DFT results

- Ca6AuZn5 (space group Cmmm), (100) slab, slab thickness = 7.7 Å: BEEF-vdW calculated VBM–CBM gap 0.00 eV
- KCl3 (space group P-1), (001) slab, slab thickness = 22.8 Å: GW (G0W0 from r2SCAN) calculated VBM–CBM gap 5.79 eV
- RbK3Na2Li2Te4 (space group Fmm2): DFT-PBEsol calculated VBM–CBM gap 2.17 eV
- Mg3Ga2Al, (010) thin film, thickness ≈ 7 Å, indexed as {001} in the underlying tetragonal cell, Ag substituted for the outermost Mg: HSE12+SOC calculated VBM–CBM gap 0.00 eV
- ordered GaP0.6As0.4 (space group Imm2), (100) slab, slab thickness = 5.9 Å: r2SCAN+D4 calculated VBM–CBM gap 0.64 eV [expt.: bulk GaP0.6As0.4 (alloy, F-43m): band gap 2.1 eV (300 K)]
- PtPdTe2Se2 (space group Pc): HISS+SOC calculated VBM–CBM gap 0.00 eV
- Zr5Ru4Cu (space group P4/mmm), (101) slab, slab thickness = 12.6 Å: DFT-r2SCAN calculated VBM–CBM gap 0.00 eV
- CaZrO3, (010) thin film, film thickness ~10 Å, plane indexed on the ordered lattice, Zn replacing the outermost Ca atoms: DFT-r2SCAN calculated VBM–CBM gap 2.67 eV
- AgBSe2 (space group P-1), freestanding sheet, 1 monolayer: HSE06+D3 calculated VBM–CBM gap 2.52 eV
- MgPbSe2 (space group R3m): sX-LDA calculated VBM–CBM gap 0.80 eV
- Ti2WAl (space group Fm-3m), (110) slab, slab thickness = 6.7 Å: HSE12 calculated VBM–CBM gap 0.00 eV
- IrSiTe (space group P21/c), (001) surface, 8.7 Å film: DFT-HSE06 calculated VBM–CBM gap 0.00 eV
- Hg2Zn2S3Te (space group P3m1), (11-20) surface, 4.0 Å film: HISS calculated VBM–CBM gap 3.27 eV
- LiCe2O3H (space group Immm), (100) surface, 6.9 Å film: DFT-HSE06 (remark: doubtful) calculated VBM–CBM gap 0.36 eV
- half-Heusler ZrPdGe, (110) slab, slab thickness = 4.3 Å: DFT (LDA) calculated VBM–CBM gap 0.17 eV
- VO (space group P4/nmm), (100) surface, 12.6 Å film: DFT-HSE06 calculated VBM–CBM gap 0.00 eV
- rocksalt LaTe (space group Fm-3m): DFT-r2SCAN calculated VBM–CBM gap 0.00 eV [expt.: band gap 0 eV (NaCl type, a metal, no gap)]
- FePt5 (space group P4/mmm), (110) slab, slab thickness = 5.8 Å: DFT-HSE06 calculated VBM–CBM gap 0.00 eV
- Al2C (space group P-3m1), (11-20) slab, slab thickness = 7.7 Å: DFT-HSE06 calculated VBM–CBM gap 0.00 eV
- LaSnO (space group P4/nmm): MS-PBEl calculated VBM–CBM gap 0.00 eV
- Cd6S2Se3Te (space group P31m), (10-10) slab, slab thickness = 12.9 Å: DFT-r2SCAN calculated VBM–CBM gap 1.81 eV
- WMoCrC3 (space group P3m1), (11-20) slab, slab thickness = 7.1 Å: DFT-HSE06 calculated VBM–CBM gap 0.00 eV
- In3GaTe2Se2 (space group Pm), freestanding sheet, 1 monolayer: HSE12 calculated VBM–CBM gap 2.14 eV
- Rb2TcBr2I4 (space group C2/m), (001) surface, 12.6 Å film: HISS calculated VBM–CBM gap 0.00 eV
- Y2IrNi (space group Amm2), (010) slab, slab thickness = 3.9 Å: r2SCAN+rVV10 calculated VBM–CBM gap 0.00 eV
- Pt3Ni (space group R-3m): PBEsol+DMFT calculated VBM–CBM gap 0.00 eV
- Sc2InN, (10-10) thin film, film thickness ~14 Å, plane indexed on the ordered lattice, Tl replacing the outermost In atoms: HISS calculated VBM–CBM gap 0.00 eV
- PtPd2Ag6 (space group C2/m), (100) slab, slab thickness = 4.2 Å: DFT-HSE06 calculated VBM–CBM gap 0.00 eV
- Ba2SrMgSi2 (space group Pmc21): DFT-HSE06 calculated VBM–CBM gap 0.50 eV
- Li2PtF6 (space group P42/mnm), (100) slab, slab thickness = 7.0 Å: DFT-HSE06 calculated VBM–CBM gap 0.36 eV
- Cr2WMoN4 (space group P-6m2), (11-20) slab, slab thickness = 4.2 Å: DFT-PBEsol calculated VBM–CBM gap 0.00 eV
- Rb2AgNbS4 (space group Fddd): r2SCAN+D3(BJ)-ATM calculated VBM–CBM gap 2.49 eV